How well do first-principles methods describe BaRh2Ge4S6 (Pbca)?

Volume: calculated: HSEsol 19.21 Å³/atom; r²SCAN 20.03 Å³/atom; r2SCAN+rVV10 19.76 Å³/atom | lab: 19.70 Å³/atom (293 K, diffraction)